Relaxed structures from a DFT study of Cd on Ba's site in BaTiO3 (P4mm)

They can include metastable forms and reference structures, such as a clean host or a free molecule. Learned potentials proposed many of the starting structures, and made any amorphous part.

A periodic cell (Ba11CdO36Ti12), relaxed in r2SCAN:
60
Lattice="-3.972 -7.944 -4.1134 3.972 -7.944 4.1134 -7.944 3.972 4.1134" pbc="T T T"
Cd -3.96 -7.885 -3.529
O -2.065 -7.959 -2.113
O -3.996 -5.997 -2.088
O -2.005 -3.989 -2.061
Ti -1.952 -9.94 -1.931
Ti -5.973 -5.931 -1.925
Ti -1.965 -5.922 -1.923
O -2.006 -9.932 -0.082
O -5.973 -5.969 -0.083
O -1.993 -5.968 -0.077
O -1.953 -1.944 -0.081
Ba -3.961 -11.918 0.047
Ba -7.951 -7.938 0.05
Ba 0.009 -7.944 0.039
Ba -3.966 -3.967 0.046
Ba 0.02 -11.923 0.064
Ba -3.979 -7.953 0.075
Ba -7.971 -3.961 0.062
Ba 0.026 -3.955 0.059
O -1.997 -11.939 2.029
O -2.013 -7.963 2.034
O -7.996 -5.955 2.034
O -4.01 -5.968 2.032
O -5.976 -3.993 2.022
O -1.993 -3.972 2.02
O -7.988 -2.002 2.031
O -3.986 -1.982 2.029
O -0.026 -1.947 1.989
O -5.98 -0.019 2.037
O -1.952 -0.006 1.994
O -4.026 -9.95 2.069
O -0.031 -9.933 2.057
O -5.993 -7.979 2.054
O -0.03 -5.973 2.058
O 1.963 -3.985 2.053
Ti -5.959 -9.939 2.214
Ti -1.942 -9.913 2.19
Ti 2.056 -9.864 2.21
Ti -1.929 -5.953 2.18
Ti 2.074 -5.996 2.207
Ti -5.916 -5.931 2.18
Ti -1.959 -1.985 2.169
Ti -5.93 -1.947 2.175
O -6.055 -10.006 4.047
O -1.996 -9.937 4.033
O -5.969 -5.96 4.026
O -2 -5.961 4.017
O 2.048 -6.021 4.037
O -5.969 -1.993 4.017
O -1.986 -1.99 4.005
O -6.004 2.023 4.033
Ba -3.976 -7.944 4.162
Ba 0.02 -7.93 4.175
Ba -3.967 -3.968 4.156
O -3.99 -5.974 6.127
O -5.986 -3.985 6.114
O -1.995 -3.995 6.109
O -4.001 -1.988 6.103
O -0.009 -5.967 6.156
Ti -2.019 -5.885 6.32

A periodic cell (Ba11CdO36Ti12, charge +2), relaxed in r2SCAN with forces of up to 0.13 eV/Å left:
60
Lattice="-3.972 -7.944 -4.1134 3.972 -7.944 4.1134 -7.944 3.972 4.1134" pbc="T T T"
O -4.597 -7.162 -2.421
Ti -6.142 -5.822 -2.237
O -1.974 -11.89 -2.04
O -3.969 -9.92 -1.955
O -5.858 -7.862 -2.027
O -7.965 -5.929 -1.993
O -2.068 -4.053 -1.981
O -1.931 -7.936 -1.894
Ba -7.961 -7.9 0.023
Ba -7.962 -3.949 -0.013
Ba -3.961 -3.937 0.01
O -2.118 -13.754 0.053
Ba -3.975 -7.979 0.051
O -2.043 -5.958 0.054
O -5.897 -5.944 0.082
O -9.997 -5.844 0.121
O -5.92 -1.953 0.133
O -1.913 -1.958 0.107
O -5.985 -9.899 0.155
O -1.969 -9.936 0.16
Ti -2.011 -5.983 1.935
Ti -5.979 -5.924 1.931
Ti -9.989 -5.845 1.945
Ti -1.92 -2.069 1.913
Ti -6 -9.908 1.986
Ti -1.99 -9.887 1.978
Ti -9.709 -1.993 2.026
Ti -5.84 -1.944 1.963
O -1.858 -11.953 2.133
O -3.941 -9.963 2.148
O 0.029 -9.893 2.14
O -5.935 -7.943 2.137
O -1.979 -7.929 2.106
O -7.895 -5.935 2.075
O -3.93 -5.94 2.104
O -0.012 -5.95 2.056
O -5.904 -3.936 2.103
O -1.976 -3.942 2.08
O -7.904 -1.964 2.086
O -3.895 -1.888 2.093
O -5.941 0.019 2.131
O -6.021 -11.908 2.153
O -7.94 -9.94 2.182
O 2.081 -7.945 2.209
Ba -7.924 -7.904 4.059
Ba -3.986 -7.915 4.084
Ba 0.02 -7.908 4.057
Ba -7.886 -3.976 4.116
Ba -3.985 -3.95 4.101
Ba -0.058 -3.913 4.068
Ba -7.905 0.029 4.097
O -1.992 -5.939 4.237
O -5.927 -1.975 4.239
O -6.091 -10.02 4.328
O -5.941 -5.936 4.272
Ti -5.982 -5.911 6.111
Ti -2.062 -5.944 6.073
Ti -5.984 -1.899 6.102
O -3.966 -5.962 6.249
Cd -3.909 -3.925 7.795

A periodic cell (Ba11CdO36Ti12, charge +2), relaxed in r2SCAN with forces of up to 0.23 eV/Å left:
60
Lattice="-3.972 -7.944 -4.1134 3.972 -7.944 4.1134 -7.944 3.972 4.1134" pbc="T T T"
Ti -5.941 -5.944 -2.158
O -3.954 -5.99 -2.052
O -3.923 -9.912 -1.998
O -5.958 -7.931 -1.985
O -2.004 -3.995 -2.033
Ti -2.051 -9.838 -1.919
O -10.306 -4.692 -0.767
Ba -3.939 -3.955 -0.06
O -1.987 -9.918 0.009
Ba -3.977 -7.901 -0.033
O -9.953 -5.923 -0.01
Ba -7.904 -3.96 -0.005
Ba -0.031 -3.956 -0.031
O -5.944 -1.997 0.04
O -1.935 -13.969 0.092
O -1.973 -5.961 0.105
O -5.937 -5.929 0.093
O -1.873 -1.871 0.072
O -5.966 -9.986 0.166
Ti -6.01 -5.874 1.948
Ti -2.041 -5.894 1.931
Ti -9.98 -1.983 1.888
Ti -5.984 -2.015 1.923
Ti -1.985 -1.925 1.915
Ti -1.941 -9.909 2.025
Ti -5.953 -9.722 2
O -9.873 -7.942 2.043
O -3.917 -1.977 2.039
O -4.013 -13.848 2.074
O -1.969 -11.946 2.054
O -4.054 -10.052 2.101
O -0.059 -9.938 2.066
O -2.013 -7.99 2.093
O -5.957 -7.916 2.069
O 0.067 -5.966 2.082
O -7.9 -5.936 2.072
O -3.934 -5.937 2.095
O -9.878 -3.985 2.103
O -1.941 -3.959 2.055
O -5.921 -3.948 2.093
O -7.881 -1.977 2.067
O -5.923 -0.024 2.061
O -7.849 -10.114 2.202
Cd 3.585 -7.78 3.919
Ba -3.963 -7.944 4.041
Ba 0.019 -7.941 4.037
Ba -3.96 -3.93 4.05
Ba -7.958 -7.941 4.092
Ba 0.018 -3.967 4.071
Ba -7.938 -3.928 4.116
Ba -3.954 0.009 4.066
O -5.934 -9.91 4.18
O -5.976 -5.949 4.17
O -1.968 -5.863 4.229
O -5.906 -1.973 4.194
Ti -1.981 -6.131 6.039
Ti -5.875 -5.956 6.018
Ti -5.986 -1.944 6.035
O -3.999 -6.069 6.067
O -5.904 -4.006 6.208

A periodic cell (Ba25CdO78Ti26), relaxed in r2SCAN:
130
Lattice="11.9159 3.972 0 0 11.9159 -4.1134 3.972 0 12.3402" pbc="T T T"
Ti 6.015 9.943 -2
Ti 9.993 9.899 -2.03
Ti 9.976 13.915 -2.001
O 11.908 13.975 -1.977
O 5.961 7.945 -1.88
O 1.983 7.975 -1.942
O 3.96 9.941 -1.928
O 7.948 9.947 -1.879
O 11.909 9.945 -1.881
O 1.99 11.923 -1.944
O 5.969 11.926 -1.877
O 9.957 11.976 -1.915
O 7.978 13.925 -1.918
Ti 2.049 9.93 -1.816
O 1.887 1.874 0.034
O 1.986 9.938 0.043
Ba 3.98 3.96 0.111
Ba 7.952 3.98 0.127
O 9.977 5.929 0.111
Ba 11.962 7.926 0.127
Ba 4.002 7.974 0.125
Ba 7.943 7.967 0.118
Ba 7.94 11.933 0.102
Ba 11.942 11.937 0.101
O 5.979 1.991 0.242
O 2.002 5.982 0.22
O 5.962 5.95 0.231
O 5.971 9.93 0.236
O 9.956 9.942 0.224
Ba 4.009 11.932 0.154
O 9.959 13.928 0.178
Cd 0.261 0.044 0.587
Ti 5.986 2.002 2.104
O 11.924 5.905 2.147
Ti 1.981 6.005 2.063
Ti 5.933 5.979 2.079
Ti 9.937 9.976 2.065
Ti 9.945 13.942 2.06
O 3.974 1.993 2.182
O 1.994 3.958 2.17
O 5.973 3.972 2.237
O 9.978 3.982 2.165
O 8.002 5.949 2.192
O 3.993 5.953 2.229
Ti 9.94 5.973 2.156
O 2.001 7.936 2.2
O 5.979 7.914 2.219
O 9.971 7.912 2.197
O 3.965 9.928 2.19
O 7.991 9.924 2.218
O 11.947 9.931 2.228
Ti 5.97 9.969 2.175
O 5.975 11.906 2.216
O 9.959 11.911 2.211
O 11.926 13.902 2.189
Ti 2.031 2.023 2.304
Ti 2.009 9.977 2.315
O 1.99 2.003 4.158
Ba 3.999 3.982 4.242
Ba 7.937 3.981 4.21
Ba 4.007 7.972 4.235
Ba 7.937 7.981 4.219
Ba 11.94 7.966 4.229
O 5.965 9.922 4.245
Ba 7.944 11.931 4.219
Ba 11.935 11.938 4.226
O 13.901 13.919 4.183
O 5.975 1.998 4.345
Ba 11.959 3.99 4.261
O 9.952 5.958 4.283
Ba 4.023 11.931 4.268
O 5.981 5.97 4.352
O 9.954 9.935 4.36
O 13.918 9.944 4.356
O 9.949 13.905 4.353
Ti 5.975 5.995 6.2
Ti 9.942 5.997 6.193
Ti 9.951 9.966 6.202
Ti 13.93 9.965 6.198
O 5.976 11.918 6.226
Ti 9.989 13.917 6.204
O 3.965 1.988 6.302
Ti 5.975 2.024 6.278
O 7.987 1.986 6.317
O 5.977 3.978 6.334
O 9.948 3.964 6.323
O 13.909 3.964 6.281
O 3.984 5.964 6.349
O 7.974 5.959 6.329
O 11.917 5.961 6.3
O 5.968 7.938 6.343
O 9.945 7.93 6.331
O 13.912 7.943 6.317
O 3.939 9.933 6.262
O 7.953 9.933 6.339
O 11.931 9.934 6.348
O 13.911 11.94 6.331
O 11.909 13.91 6.332
Ti 13.928 5.999 6.435
Ti 5.979 9.996 6.351
O 9.939 11.913 6.351
Ti 13.995 13.943 6.414
Ba 7.955 3.959 8.336
O 13.899 5.958 8.284
Ba 7.959 7.97 8.341
O 5.873 10.05 8.264
Ba 11.931 11.915 8.342
O 13.939 13.942 8.338
O 5.969 2.003 8.36
Ba 4.019 3.966 8.359
Ba 11.926 3.986 8.361
O 9.94 5.967 8.446
Ba 4.025 7.97 8.358
Ba 11.939 7.954 8.353
Ba 7.949 11.926 8.372
O 5.982 5.957 8.455
O 9.954 9.93 8.475
O 13.921 9.939 8.463
Ti 6.021 5.939 10.305
Ti 9.984 5.972 10.308
O 3.929 1.997 10.37
O 13.881 3.979 10.388
O 11.899 5.963 10.444
O 13.904 7.955 10.444
Ti 6.006 1.946 10.452
O 7.929 1.985 10.455
O 5.958 3.992 10.453
O 9.924 3.974 10.454
O 7.934 5.973 10.461
Ti 14 5.908 10.551

A periodic cell (Ba25CdO78Ti26, charge +2), relaxed in r2SCAN with forces of up to 0.13 eV/Å left:
130
Lattice="11.9159 3.972 0 0 11.9159 -4.1134 3.972 0 12.3402" pbc="T T T"
Ti 5.929 9.944 -2.161
Ti 1.931 10.008 -2.169
Ti 9.901 9.985 -2.136
Ti 9.982 13.999 -2.142
O 1.973 7.94 -2.018
O 5.967 7.927 -2.01
O 3.966 9.926 -2.022
O 7.947 9.914 -1.993
O 11.929 9.914 -1.993
O 1.994 11.913 -1.964
O 5.942 11.911 -2.004
O 9.93 11.876 -1.996
O 7.911 13.871 -2.004
O 11.901 13.902 -1.946
Ba 3.964 3.976 -0.041
Ba 7.954 3.969 -0.018
Ba 3.938 7.957 -0.04
Ba 7.916 7.965 -0.018
Ba 11.927 7.963 -0.018
Ba 3.974 11.902 -0.018
Ba 7.933 11.916 -0.018
Ba 11.905 11.918 -0.008
O 1.97 1.954 0.11
O 5.969 2 0.112
O 1.986 5.964 0.134
O 5.941 5.959 0.101
O 1.974 9.927 0.136
O 5.956 9.913 0.128
O 9.92 9.921 0.141
O 9.915 13.869 0.167
O 11.078 5.567 0.789
Ti 2.102 1.964 1.932
Ti 6.031 1.987 1.953
O 7.974 5.941 2.03
O 11.842 5.874 2.024
Ti 1.929 5.95 1.971
Ti 5.866 5.954 1.95
Ti 1.972 9.918 1.966
Ti 5.936 9.916 1.968
Ti 9.892 9.949 1.974
Ti 9.909 13.898 1.99
O 3.945 1.98 2.094
O 1.964 3.954 2.113
O 5.954 3.974 2.117
O 3.981 5.95 2.115
O 1.981 7.94 2.131
O 5.959 7.928 2.121
O 9.919 7.865 2.089
O 3.969 9.922 2.115
O 7.944 9.909 2.128
O 11.913 9.914 2.128
O 5.948 11.909 2.118
O 9.917 11.887 2.141
O 11.908 13.898 2.134
O 9.816 3.913 2.288
Ti 9.786 5.961 2.334
Ba 11.902 3.945 4.142
Ba 3.963 3.964 4.093
Ba 3.953 7.953 4.105
Ba 11.907 7.969 4.128
Ba 3.973 11.902 4.075
Ba 7.922 11.92 4.108
Ba 11.91 11.923 4.112
O 1.916 1.986 4.186
O 5.942 1.977 4.242
Ba 7.883 3.935 4.174
O 5.964 5.965 4.245
O 9.908 5.969 4.197
Ba 7.896 7.975 4.151
O 5.941 9.935 4.248
O 9.919 9.909 4.245
O 13.901 9.937 4.241
O 9.927 13.9 4.243
O 13.905 13.942 4.267
Ti 13.881 5.94 6.043
Ti 5.933 1.963 6.085
Ti 5.924 5.948 6.091
Ti 5.946 9.924 6.092
Ti 9.923 9.942 6.086
Ti 13.89 9.906 6.08
Ti 9.894 13.91 6.084
Ti 13.876 13.892 6.106
O 3.943 1.984 6.2
O 7.927 1.981 6.244
O 5.939 3.979 6.24
O 9.92 3.984 6.239
O 13.886 3.979 6.213
O 3.972 5.971 6.23
O 7.954 5.966 6.241
Ti 9.908 5.965 6.245
O 11.892 5.965 6.215
O 9.921 7.937 6.24
O 5.944 7.965 6.246
O 13.895 7.959 6.208
O 7.928 9.943 6.238
O 11.918 9.931 6.225
O 9.94 11.914 6.229
O 13.91 11.952 6.245
O 11.94 13.935 6.248
O 3.969 9.983 6.272
O 5.91 11.925 6.264
Cd 4.054 11.835 7.74
Ba 3.97 3.988 8.2
Ba 7.912 3.962 8.229
Ba 11.899 3.95 8.219
Ba 3.954 7.974 8.215
Ba 7.912 7.965 8.227
Ba 11.907 7.97 8.217
Ba 7.936 11.917 8.187
Ba 11.926 11.924 8.207
O 5.951 5.961 8.347
O 9.942 5.96 8.299
O 13.882 5.955 8.258
O 9.932 9.931 8.34
O 5.88 10.005 8.341
O 5.938 1.979 8.352
O 13.9 9.909 8.362
O 13.939 13.971 8.373
Ti 13.895 5.975 10.049
Ti 5.912 2.009 10.201
Ti 5.905 5.997 10.186
Ti 9.892 5.963 10.217
O 3.963 1.978 10.331
O 7.957 1.979 10.341
O 9.937 3.982 10.336
O 7.978 5.958 10.325
O 5.962 3.96 10.35
O 11.966 5.94 10.386
O 13.913 7.861 10.411
O 13.977 4.049 10.466

A periodic cell (Ba11CdO36Ti12), relaxed in r2SCAN with forces of up to 0.24 eV/Å left:
60
Lattice="-3.972 -7.944 -4.1134 3.972 -7.944 4.1134 -7.944 3.972 4.1134" pbc="T T T"
Ti -5.926 -6.009 -2.159
O -1.959 -11.906 -1.991
O -3.931 -9.912 -1.95
O -1.947 -7.92 -1.958
O -7.913 -5.929 -2.004
O -3.942 -5.92 -1.952
O -1.959 -3.94 -1.998
O -5.938 -7.907 -1.934
Ba -3.958 -11.902 -0.001
Ba -0.018 -11.911 -0.018
Ba -7.941 -7.918 -0.007
Ba -3.973 -7.925 0.006
Ba 0.003 -7.921 0.005
Ba -7.944 -3.96 -0.024
Ba -3.965 -3.946 0.007
O -1.906 -13.95 0.123
O -1.972 -9.9 0.145
O -9.951 -5.905 0.125
O -5.936 -5.935 0.142
O -1.965 -5.94 0.133
O -5.937 -1.965 0.125
O -1.898 -1.892 0.118
O -5.936 -9.916 0.152
Ti -5.956 -9.896 1.988
Ti -1.999 -9.944 1.983
Ti -2.017 -5.953 1.974
Ti -10.006 -5.884 1.953
Ti -6.001 -5.931 1.979
Ti -9.994 -2.011 1.955
Ti -5.993 -1.974 1.97
Ti -1.98 -1.951 1.953
O -1.952 -11.885 2.113
O -3.959 -9.921 2.138
O 0.039 -9.899 2.128
O -5.942 -7.938 2.144
O -1.961 -7.91 2.135
O 2.06 -7.924 2.141
O -7.905 -5.931 2.115
O -3.927 -5.936 2.128
O 0.051 -5.945 2.131
O -5.928 -3.945 2.135
O -1.94 -3.927 2.11
O -7.906 -1.968 2.103
O -3.913 -1.95 2.105
O -5.941 0.032 2.133
O -5.993 -11.903 2.187
O -7.914 -9.955 2.153
Ba -3.955 -7.926 4.109
Ba 0.024 -7.93 4.103
Ba -3.948 -3.943 4.069
Ba -7.958 0.035 4.095
O -5.988 -9.945 4.241
O -5.938 -5.937 4.235
O -1.964 -5.922 4.249
O -5.935 -1.962 4.231
Ti -5.978 -5.964 6.083
Ti -1.973 -5.954 6.093
Ti -5.987 -1.934 6.084
O -3.944 -5.9 6.26
Cd -4.014 -3.951 7.672

A periodic cell (Ba25CdO78Ti26), relaxed in r2SCAN with forces of up to 0.13 eV/Å left:
130
Lattice="11.9159 3.972 0 0 11.9159 -4.1134 3.972 0 12.3402" pbc="T T T"
Ti 5.922 9.927 -2.159
Ti 9.908 9.938 -2.158
Ti 1.905 9.971 -2.181
Ti 9.933 13.934 -2.18
O 1.967 7.938 -2.023
O 5.948 7.934 -2.003
O 3.966 9.928 -2.025
O 7.943 9.922 -2.005
O 11.901 9.922 -2.003
O 1.983 11.912 -1.972
O 5.955 11.913 -2.007
O 9.927 11.922 -2.029
O 7.953 13.907 -2.031
O 11.909 13.889 -1.967
Ba 3.946 3.962 -0.023
Ba 7.942 3.967 -0.027
Ba 3.945 7.949 -0.036
Ba 7.932 7.933 -0.026
Ba 11.894 7.922 -0.031
Ba 3.956 11.911 -0.032
Ba 7.936 11.92 -0.04
Ba 11.894 11.91 -0.023
O 1.917 1.931 0.099
O 5.945 1.981 0.104
O 9.978 5.887 0.099
O 1.969 5.958 0.106
O 5.936 5.953 0.107
O 1.968 9.928 0.126
O 5.946 9.923 0.11
O 9.913 9.932 0.106
O 9.915 13.901 0.125
Ti 1.913 1.937 1.927
Ti 5.926 1.978 1.945
Ti 1.967 5.94 1.948
Ti 9.947 5.9 1.929
Ti 5.945 5.952 1.948
Ti 9.91 9.911 1.948
Ti 1.964 9.921 1.959
Ti 5.939 9.925 1.95
Ti 9.908 13.895 1.959
O 3.964 1.977 2.084
O 1.968 3.967 2.085
O 5.944 3.969 2.103
O 9.911 3.974 2.15
O 7.94 5.95 2.082
O 3.958 5.954 2.104
O 11.907 5.965 2.143
O 1.97 7.944 2.111
O 5.945 7.941 2.106
O 9.921 7.938 2.086
O 3.96 9.925 2.107
O 7.928 9.924 2.106
O 11.901 9.928 2.106
O 5.945 11.914 2.105
O 9.912 11.915 2.115
O 11.9 13.901 2.117
Ba 3.948 3.957 4.068
Ba 7.924 3.968 4.083
Ba 11.893 3.968 4.092
Ba 3.955 7.938 4.081
Ba 7.933 7.93 4.074
Ba 11.896 7.939 4.083
Ba 3.951 11.909 4.068
Ba 7.925 11.909 4.084
Ba 11.897 11.909 4.085
O 1.968 1.982 4.238
O 5.945 1.983 4.223
O 5.943 5.956 4.23
O 9.912 5.956 4.243
O 5.938 9.93 4.238
O 9.909 9.922 4.234
O 13.887 9.925 4.231
O 9.911 13.898 4.242
O 13.889 13.9 4.242
Ti 5.936 1.978 6.063
Ti 5.936 5.948 6.072
Ti 13.88 5.949 6.07
Ti 9.906 5.952 6.077
Ti 5.942 9.916 6.08
Ti 9.913 9.925 6.076
Ti 13.885 9.912 6.07
Ti 9.902 13.893 6.08
Ti 13.868 13.882 6.081
O 3.959 1.985 6.221
O 7.924 1.986 6.225
O 5.939 3.97 6.224
O 9.912 3.973 6.235
O 13.884 3.973 6.228
O 3.956 5.955 6.223
O 7.923 5.96 6.23
O 11.9 5.958 6.232
O 5.932 7.95 6.234
O 9.909 7.948 6.233
O 13.887 7.946 6.225
O 7.919 9.937 6.232
O 11.903 9.931 6.223
O 9.917 11.915 6.226
O 13.896 11.925 6.234
O 11.914 13.908 6.234
O 3.959 9.967 6.253
O 5.893 11.908 6.261
Cd 3.929 11.906 7.684
Ba 3.954 3.966 8.203
Ba 7.918 3.965 8.203
Ba 11.897 3.966 8.205
Ba 7.917 7.946 8.206
Ba 11.898 7.94 8.206
Ba 3.948 7.957 8.199
Ba 7.905 11.91 8.2
Ba 11.9 11.913 8.208
O 5.938 5.949 8.345
O 9.92 9.926 8.338
O 13.888 9.919 8.342
O 5.887 9.974 8.329
O 13.95 13.963 8.33
O 5.935 1.972 8.351
O 13.891 5.95 8.355
O 9.911 5.954 8.354
Ti 5.936 1.989 10.193
Ti 5.925 5.974 10.186
Ti 9.892 5.951 10.193
Ti 13.867 5.964 10.194
O 7.922 1.969 10.344
O 5.933 3.95 10.344
O 9.91 3.964 10.342
O 7.928 5.95 10.336
O 11.916 5.94 10.346
O 13.899 7.924 10.347
O 3.961 1.934 10.368
O 13.933 3.965 10.368

A periodic cell (Ba11CdO36Ti12), relaxed in r2SCAN with forces of up to 0.27 eV/Å left:
60
Lattice="-3.972 -7.944 -4.1134 3.972 -7.944 4.1134 -7.944 3.972 4.1134" pbc="T T T"
Cd -3.964 -7.937 -3.597
Ti -5.987 -5.954 -2.166
O -1.988 -11.889 -2.004
O -3.969 -9.883 -2.038
O -5.906 -7.946 -2.023
O -2.026 -7.944 -2.03
O -7.915 -5.964 -2.01
O -3.966 -6.007 -2.034
O -1.989 -3.996 -2.005
Ba -3.98 -7.955 0.03
Ba -7.954 -3.976 -0.031
Ba -3.966 -3.98 -0.025
O -1.94 -13.942 0.095
O -5.953 -9.926 0.134
O -1.985 -9.92 0.122
O -5.945 -5.959 0.124
O -1.984 -5.966 0.122
O -9.963 -5.921 0.094
O -5.952 -1.99 0.125
O -1.937 -1.941 0.096
Ti -9.922 -5.976 1.95
Ti -1.999 -1.998 1.944
Ti -6.004 -9.969 1.996
Ti -1.997 -9.928 1.968
Ti -5.951 -5.965 1.969
Ti -1.978 -5.967 1.966
Ti -9.932 -1.971 1.951
Ti -5.965 -1.982 1.964
O -5.956 -11.917 2.114
O -1.965 -11.933 2.104
O -7.944 -9.921 2.1
O -3.959 -9.936 2.128
O 0.004 -9.927 2.127
O -5.962 -7.932 2.137
O -1.978 -7.939 2.128
O 1.988 -7.941 2.106
O -3.962 -5.951 2.119
O 0.003 -5.957 2.126
O -7.952 -5.943 2.094
O -5.95 -3.967 2.126
O -1.968 -3.953 2.106
O -7.951 -2 2.091
O -3.949 -1.978 2.094
O -5.96 -0.008 2.132
Ba -7.951 -7.946 4.099
Ba -3.974 -7.938 4.087
Ba 0.004 -7.935 4.108
Ba -7.956 -3.969 4.091
Ba -3.967 -3.965 4.097
Ba -0.004 -3.963 4.095
Ba -7.949 0 4.099
Ba -3.962 -0.006 4.083
O -6.001 -9.971 4.21
O -5.954 -1.988 4.248
O -5.959 -5.947 4.252
O -1.989 -5.949 4.251
Ti -5.947 -5.916 6.108
Ti -2.045 -5.928 6.11
Ti -5.934 -2.029 6.107
O -3.972 -5.963 6.216

A periodic cell (Ba25CdO78Ti26), relaxed in r2SCAN:
130
Lattice="11.9159 3.972 0 0 11.9159 -4.1134 3.972 0 12.3402" pbc="T T T"
Ti 1.973 9.93 -2.177
Ti 5.956 9.931 -2.16
Ti 9.925 9.912 -2.157
Ti 9.922 13.902 -2.176
O 1.968 7.973 -2.022
O 5.948 7.955 -2
O 3.949 9.948 -2.023
O 7.939 9.94 -2.001
O 11.91 9.939 -2.002
O 1.94 11.919 -2.029
O 5.955 11.923 -2
O 9.934 11.943 -2.021
O 7.954 13.915 -2.023
O 11.909 13.949 -2.031
Ba 3.962 3.97 -0.035
Ba 7.949 3.971 -0.03
Ba 3.96 7.95 -0.033
Ba 7.936 7.943 -0.029
Ba 11.907 7.929 -0.028
Ba 3.961 11.915 -0.029
Ba 7.94 11.92 -0.029
Ba 11.908 11.921 -0.033
O 1.931 1.937 0.094
O 5.951 1.983 0.117
O 9.971 5.909 0.097
O 1.978 5.967 0.117
O 5.945 5.958 0.122
O 1.975 9.937 0.116
O 5.949 9.93 0.12
O 9.923 9.938 0.119
O 9.928 13.908 0.116
Cd 11.901 3.974 0.4
Ti 1.971 1.98 1.936
Ti 5.945 1.982 1.949
Ti 9.915 5.956 1.942
Ti 1.971 5.962 1.954
Ti 5.936 5.957 1.959
Ti 1.979 9.931 1.962
Ti 5.947 9.93 1.964
Ti 9.922 9.936 1.958
Ti 9.919 13.901 1.962
O 3.952 1.973 2.089
O 1.97 3.952 2.09
O 5.948 3.968 2.113
O 9.962 3.974 2.086
O 7.958 5.945 2.092
O 11.913 5.917 2.083
O 3.966 5.951 2.111
O 1.982 7.94 2.112
O 5.955 7.938 2.115
O 9.936 7.925 2.093
O 3.968 9.926 2.111
O 7.943 9.923 2.112
O 11.913 9.927 2.111
O 5.953 11.91 2.112
O 9.927 11.912 2.113
O 11.914 13.9 2.115
Ba 3.961 3.964 4.085
Ba 7.936 3.971 4.087
Ba 11.907 3.972 4.112
Ba 3.962 7.947 4.094
Ba 7.931 7.947 4.096
Ba 11.907 7.936 4.087
Ba 3.962 11.913 4.105
Ba 7.931 11.913 4.094
Ba 11.917 11.923 4.1
O 1.976 1.976 4.227
O 5.95 1.981 4.226
O 5.956 5.956 4.229
O 9.928 5.951 4.227
O 5.948 9.931 4.245
O 9.927 9.922 4.227
O 13.897 9.92 4.226
O 9.924 13.9 4.232
O 13.902 13.905 4.245
Ti 5.945 1.981 6.07
Ti 5.944 5.964 6.074
Ti 9.916 5.955 6.073
Ti 13.894 5.955 6.074
Ti 9.912 9.926 6.071
Ti 13.891 9.93 6.071
Ti 5.912 9.956 6.102
Ti 9.918 13.897 6.073
Ti 13.916 13.929 6.1
O 3.969 1.978 6.22
O 7.94 1.981 6.223
O 5.954 3.962 6.223
O 9.924 3.968 6.229
O 13.899 3.966 6.228
O 3.97 5.949 6.221
O 7.943 5.953 6.225
O 11.913 5.952 6.227
O 5.951 7.936 6.237
O 9.928 7.937 6.226
O 13.899 7.932 6.224
O 3.97 9.931 6.223
O 7.951 9.93 6.236
O 11.918 9.92 6.223
O 5.948 11.915 6.222
O 9.931 11.913 6.223
O 13.902 11.905 6.234
O 11.914 13.905 6.237
Ba 3.965 3.962 8.2
Ba 7.928 3.96 8.21
Ba 11.913 3.97 8.21
Ba 7.935 7.943 8.197
Ba 11.919 7.93 8.205
Ba 3.962 7.954 8.199
Ba 7.921 11.911 8.194
Ba 11.914 11.913 8.192
O 5.951 5.953 8.344
O 9.922 5.96 8.347
O 9.932 9.931 8.346
O 13.895 9.922 8.347
O 5.903 9.979 8.32
O 13.943 13.952 8.321
O 5.945 1.978 8.357
O 13.902 5.952 8.361
Ti 5.914 1.947 10.211
Ti 5.947 5.939 10.182
Ti 13.923 5.921 10.214
Ti 9.928 5.954 10.186
O 3.966 1.983 10.338
O 7.944 1.983 10.349
O 5.947 3.984 10.349
O 9.92 3.976 10.339
O 13.902 3.973 10.339
O 7.933 5.969 10.339
O 11.906 5.96 10.352
O 13.899 7.956 10.352

A periodic cell (Ba11CdO36Ti12, charge +2), relaxed in r2SCAN with forces of up to 0.12 eV/Å left:
60
Lattice="-3.972 -7.944 -4.1134 3.972 -7.944 4.1134 -7.944 3.972 4.1134" pbc="T T T"
Ti -5.944 -5.965 -2.219
O -3.935 -9.908 -2.013
O -5.927 -7.901 -2.043
O -1.999 -7.922 -2.03
O -7.948 -5.929 -1.995
O -3.959 -5.929 -2.043
Ba -3.995 -7.917 -0.056
Ba -4.004 -11.859 -0.021
Ba 0.002 -11.9 0.002
Ba -7.898 -3.974 -0.028
Ba -3.986 -3.955 -0.032
O -2.072 -13.79 0.1
O -1.955 -9.89 0.091
O -5.948 -5.957 0.141
O -9.977 -5.891 0.121
O -2.005 -5.947 0.084
O -5.939 -1.951 0.101
O -1.902 -1.913 0.063
O -6.026 -9.916 0.202
Ti -1.87 -9.9 1.94
Ti -2.066 -5.941 1.919
Ti -9.998 -2.038 1.892
Ti -1.997 -1.951 1.892
Ti -5.981 -1.938 1.93
Ti -5.739 -9.921 2.025
Ti -9.941 -5.902 1.984
Ti -5.994 -5.916 1.971
Ti 1.792 -5.81 1.986
O -1.946 -11.848 2.107
O -3.938 -9.894 2.095
O 0.064 -9.841 2.094
O -9.833 -7.94 2.115
O -1.968 -7.918 2.097
O 2.036 -7.863 2.149
O -3.972 -5.975 2.098
O -7.948 -5.921 2.1
O -0.029 -5.917 2.087
O -5.941 -3.965 2.103
O -1.98 -3.937 2.065
O -7.94 -1.978 2.054
O -3.929 -1.946 2.058
O -9.916 0.01 2.068
O -5.96 0.024 2.104
O -5.973 -11.884 2.166
O -6.059 -8.015 2.155
Ba -3.958 -3.949 4.043
Ba -7.957 0.016 4.048
Ba -3.958 0.043 4.046
O -6.061 -9.99 4.148
Ba -3.937 -7.913 4.087
Ba 0.007 -7.908 4.106
Ba -7.931 -3.928 4.054
Cd -7.689 3.658 4.11
O -5.937 -5.941 4.23
O -1.984 -5.915 4.236
O -5.916 -1.939 4.276
Ti -5.89 -6.06 6.069
Ti -1.958 -5.909 6.066
O -3.978 -5.902 6.256
O -4.65 -3.135 6.534
